RbNdSe2 (R-3m): calculated and measured properties

### Volume
| source | value | notes |
|---|---|---|
| DFT (PBE) | 33.3 Å³/atom | calculated |
| r2SCAN+rVV10 | 32.19 Å³/atom | calculated |
| measured | 31.93 Å³/atom | 153 K, diffraction |